Simulation summary

compound, space group, case, experiment, method, result
Li3VO4, I4/mmm, on the lattice of Li3NbO4, "unstrained Li3VO4 (Pmn21): optical gap = 3.87 eV (single crystal, UV-visible transmission edge)", GW (G0W0 from r²SCAN), theoretical Eg (direct) 1.419 eV
PtSiS, Pca2_1, -, -, r²SCAN, mh* (harmonic average over directions) 0.405 mₑ
Cu2CrSe4, Aem2, -, -, rev-vdW-DF2, net magnetization 0.12 μB per atom
Hf2NbS3Te3, P3m1, -, -, LDA, theoretical electronic band gap 0.00 eV